When FeSi-type RuSi is calculated with DFT (PBEsol), the heat of formation is -0.68 eV atom⁻¹. Experimentally, RuSi (phase not stated) has a formation enthalpy of -84.5 kJ/mol (298 K). We ran DFT (PBE) on monoclinic VWO4 (Pc, monoclinic) and found that its heat of formation is -2.02 eV atom⁻¹. We ran SevenNet-l3i5 (machine-learned potential) on ZrNb (P21/m) (remark: doubtful: it relaxed to a cell whose proportions differ from the given one's by over 8%) and found that its heat of formation is 0.10 eV atom⁻¹. We ran AM05 on monoclinic MnCdV2O7 (C2, monoclinic) (remark: not the ground state) and found that its heat of formation is -2.11 eV atom⁻¹. When a 2D sheet of orthorhombic MoReS4 (Pmma, orthorhombic) (1L nanosheet) is calculated with SevenNet-l3i5 (machine-learned potential) (remark: doubtful: it includes the strain energy of another functional's geometry), the heat of formation is -0.66 eV atom⁻¹. We ran DFT (PBE) on MgCdZn2O4 (I4/mmm) and found that its heat of formation is -1.63 eV atom⁻¹. We ran DFT (PBE) on orthorhombic CoCu3 (Cmcm, orthorhombic) (remark: doubtful: it includes the strain energy of another functional's geometry) and found that its heat of formation is 0.14 eV atom⁻¹. When monoclinic In2Ga3AlAs6 (Cm, monoclinic) is calculated with MACE-MPA-0 (machine-learned potential), the heat of formation is -0.32 eV atom⁻¹. When Zn3Cd2S4Te (Imm2) is calculated with PET-OMat-S (machine-learned potential), the heat of formation is -0.65 eV atom⁻¹. When orthorhombic TiPtSi2 (Pmn21, orthorhombic) is calculated with DFT (LDA) (remark: doubtful: it includes the strain energy of another functional's geometry), the heat of formation is -0.64 eV atom⁻¹. We ran DFT (PBE) on monoclinic TaNbS2Se2 (C2/m, monoclinic) (remark: doubtful: it includes the strain energy of another functional's geometry) and found that its heat of formation is -0.95 eV atom⁻¹. When a sheet of SnMoS4 (Cm) (1 layer) is calculated with PBE+D3(BJ), the heat of formation is -0.35 eV atom⁻¹. We ran SevenNet-0 (machine-learned potential) on CaCdSn2O6 (R3) and found that its heat of formation is -1.90 eV atom⁻¹. When a 2D sheet of orthorhombic Sn2S3Se (Pmc21, orthorhombic) (1L nanosheet) is calculated with PBE+D3 (remark: doubtful: it includes the strain energy of another functional's geometry), the heat of formation is -0.39 eV atom⁻¹. We ran PET-OMAD-S (machine-learned potential) on orthorhombic Ag3Sb (Pmm2, orthorhombic) and found that its heat of formation is 0.08 eV atom⁻¹. When it is measured, the formation enthalpy is -0.5199 kJ/mol (powder, EMF). We ran MS2 on trigonal WMoPt3Al7 (P312, trigonal) (remark: doubtful: it includes the strain energy of another functional's geometry) and found that its heat of formation is -0.40 eV atom⁻¹. When tetragonal Mo6MnFeAl4 (I4mm, tetragonal) is calculated with DFT (PBEsol), the heat of formation is -0.14 eV atom⁻¹. When monoclinic W2MoS4Se2 (Cm, monoclinic) is calculated with PBE+D3(BJ), the heat of formation is -0.85 eV atom⁻¹. We ran PBEsol+D3(BJ) on monoclinic Mg5CdSeTe5 (Cm, monoclinic) (remark: doubtful: it includes the strain energy of another functional's geometry) and found that its heat of formation is -0.72 eV atom⁻¹. We ran DFT (PBE) on orthorhombic TiNiSi2 (Pmmn, orthorhombic) (remark: doubtful: it includes the strain energy of another functional's geometry) and found that its heat of formation is -0.49 eV atom⁻¹. When a 2D sheet of monoclinic HfZrS3Se (Cm, monoclinic) (1L nanosheet) is calculated with PET-OMat-S+D3(BJ) (machine-learned potential), the heat of formation is -1.50 eV atom⁻¹. When monoclinic HfTiV2Si8 (Cm, monoclinic) is calculated with r2SCAN+D3(BJ), the heat of formation is -0.43 eV atom⁻¹. We ran DFT (LDA) on a 2D sheet of skippenite (Bi2Se2Te) (R-3m, rhombohedral) (1L nanosheet) and found that its heat of formation is -0.23 eV atom⁻¹. We ran DFT (LDA) on CuSe2 (Pa-3) and found that its heat of formation is -0.11 eV atom⁻¹. Measurements on CuSe2 (phase not stated) find a formation enthalpy of -10.3 kcal/mol, or -0.149 eV/atom (298 K).